{"compound": "Ca2FeIrO6", "space_group": "C2/m, no. 12", "method": "HSE06", "computed gap of one spin [eV]": 4.41}
{"compound": "Ag3CuO6Rh2", "space_group": "C2/m, no. 12", "method": "r2SCAN+U", "electrons per atom (filled shells, O 2p)": 4.9, "band centre from the Fermi level (filled shells, O 2p) [eV]": -4.55}
{"compound": "CoPuSn", "space_group": "P-62m, no. 189", "method": "r2SCAN", "volume [Å³ per atom]": 20.2}
{"compound": "rhombohedral GST-427", "method": "GW (G0W0@HSE06)", "computed least direct gap [eV]": 0.59, "quasiparticle weight at valence top": 0.77, "quasiparticle weight at conduction bottom": 0.77, "computed band gap with spin-orbit coupling [eV]": 0.39, "computed least direct gap with spin-orbit coupling [eV]": 0.39}
{"compound": "Mg11PdSr", "space_group": "C2/m, no. 12", "method": "r2SCAN", "nearest neighbours (Mg–Pd) [Å]": 2.81, "nearest neighbours (Mg–Mg) [Å]": 2.87, "nearest neighbours (Sr–Mg) [Å]": 3.62}
{"compound": "Cl6CrCs2Na", "space_group": "P-3m1, no. 164", "method": "HSE06", "sizes of the largest moments within atomic spheres (Cr) [μB]": 2.78}
{"compound": "CoPd3Y4", "space_group": "P4/mmm, no. 123", "method": "r2SCAN", "plasma frequency [eV]": 4.45, "rms Fermi velocity [×10⁵ m/s]": 5.27, "resistivity times mean free path [×10⁻¹⁶ Ω m²]": 14.2, "lowest plasma frequency [eV]": 2.62, "highest plasma frequency [eV]": 5.12, "resistivity times mean free path along best axis [×10⁻¹⁶ Ω m²]": 11.3}
{"compound": "Cs2H2P2O7", "space_group": "C2/c", "method": "r2SCAN", "elastic constant (C44) [GPa]": 7.4, "elastic constant (C55) [GPa]": 10.7, "elastic constant (C66) [GPa]": 7.5, "elastic constant (C15) [GPa]": 2.3, "elastic constant (C25) [GPa]": -5.2, "elastic constant (C35) [GPa]": 0.3}
{"compound": "hcp Ni", "space_group": "P63/mmc", "method": "r2SCAN", "remark": "metallic, and in good metals electrons carry most of the heat", "electronic thermal conductivity by Wiedemann Franz at 300 K (PBEsol) [W/(m K)]": 310, "bulk over shear modulus": 2.35, "longitudinal sound speed [km/s]": 6.03, "transverse sound speed [km/s]": 3.15, "mean sound speed [km/s]": 3.52, "Debye temperature [K]": 478, "minimum lattice thermal conductivity [W/(m K)]": 1.4, "lab value": "Ni (Fm-3m): longitudinal speed of sound = 5480 m/s (polycrystal, unmagnetized), transverse speed of sound = 2990 m/s, mean speed of sound = 3.367 km/s (Debye average of CRC Handbook measured speeds); Ni (phase not stated): Debye temperature = 450 K (low-temperature limit, approximate)"}
{"compound": "Ni6SbSn", "space_group": "P4/mmm, no. 123", "method": "r2SCAN", "unscreened plasma energy of free electrons [eV]": 3.11, "least unscreened plasma energy over polarisations [eV]": 2.93, "lowest plasmon [eV]": 16.67, "plasmonic quality −ε1/ε2 at 633 nm": 0.61, "sunlight absorbed by an opaque piece [%]": 38, "daylight through a 10 nm film [%]": 28}
{"compound": "BiCaLa", "space_group": "I4/mmm, no. 139", "method": "r2SCAN+rVV10", "resistivity times mean free path along worst axis [×10⁻¹⁶ Ω m²]": 226}
{"compound": "Al3Ge2La2", "space_group": "C2/m, no. 12", "method": "r2SCAN", "bulk modulus [GPa]": 72}